According to r2SCANh, zirconium titanate in P2_1 has a calculated VBM–CBM gap of 3.82 eV. Experiment gives ZrTiO4 (alloy, Pbcn) a band gap of 3.65 eV (diffuse reflectance at room temperature).
At the PET-MAD-S 1.6 (machine-learned potential) level, SrMgBr4 in R-3m shows a cell volume per atom of 29.8 Å3/atom.
According to DFT-r2SCAN, cubic strontium fluoride in Fm-3m has a cell volume per atom of 16.2 Å3/atom. As measured, it has a volume of 15.54 Å³/atom (diffraction).
According to HSE06@PBE, GaIn3Se4 in P3m1 (under biaxial strain of +1% in the (11-20) plane, other dimensions fixed) has a calculated minimum direct band gap of 0.923 eV.
According to RPBE, Co8NbTa3 in R3m (spin polarisation off) (remark: doubtful: it includes the strain energy of another functional's geometry) has a relative energy (reference: run with ferromagnetic initial moments) of 5.97 meV per Co atom.
At the PBE+D3(BJ) level, PtS2Se2Sn in Pm (uniaxially strained by -1.2% along [010]) shows a total energy per atom referenced to zero strain of 1.149 meV per atom and a uniaxial normal stress (compression negative) of -1.439 GPa.
According to PET-OMat-S (machine-learned potential), Cd2S8SeTeZn8 in Pm (uniaxially strained by +0.75% along [100]) has a total energy per atom referenced to zero strain of 0.286 meV per atom and a uniaxial normal stress (compression negative) of 0.538 GPa.
According to DFT-PBE, GeSi3 in P2/m (biaxially strained by +2.4% in the (001) plane) has a cell volume per atom of 22.0 Å3/atom.
According to DFT-PBE, potassium niobium oxide in Amm2 (uniaxially strained by +1% along [100]) has a total energy per atom referenced to zero strain of 1.067 meV per atom and a uniaxial normal stress (compression negative) of 2.591 GPa.
At the rev-vdW-DF2 level, MoCrTe4 in P-6m2 shows a unit-cell parameter a of 3.586 Å, a c-axis lattice parameter of 13.69 Å, a D_calc of 7.172 g/cm^3, an avg. NN distance rNN of 2.710 Å, a minimum first-shell distance around Cr of 2.680 Å and a longest Cr bond length in the first coordination shell of 2.680 Å.
At the DFT-r2SCAN level, Sn2S3Se in Imm2 (-1.2% uniaxial strain along [100]) (remark: doubtful) shows a hole eff. mass (directional harmonic avg.) of 0.571 m0.
At the DFT-PBE level, AlInPSb in Pmm2 (biaxially strained by -1.5% in the (010) plane) (remark: doubtful: the gap is so narrow that the bands may be crossed or inverted) shows a calculated minimum direct band gap of 0.137 eV.
At the PBE+U level, Na3AgMnO3 in Cc shows a magnetic moment per atom of 0.00 μB/atom.
According to DFT-PBEsol, RuNi2Cd in Fm-3m has a magnetic moment per atom of 0.53 μB/atom.
At the DFT-PBE level, O6PbSr2Ti in P4/mmm (remark: doubtful: it includes the strain energy of another functional's geometry) shows an enthalpy of formation of -2.31 eV atom⁻¹.
According to RPBE, molybdenum monocarbide in P6_3mc has a calculated VBM–CBM gap of 0.00 eV. In the lab, MoC (NaCl type, Fm-3m) shows a band gap of 0 eV (a metal, no gap).